Simulation summary

Within DFT-PBE, zinc-blende AlAs in F-43m (remark: without LO-TO splitting) is found to have a highest-frequency Γ mode without LO–TO splitting of 347 cm^-1. Experiment gives AlAs (F-43m) a highest zone-centre phonon of 363 cm⁻¹ (zinc blende, Raman).
Within r2SCANh, CaZn$_2$P$_2$ in P$\bar{3}$m1, no. 164 is found to have a calculated minimum direct band gap of 2.079 eV.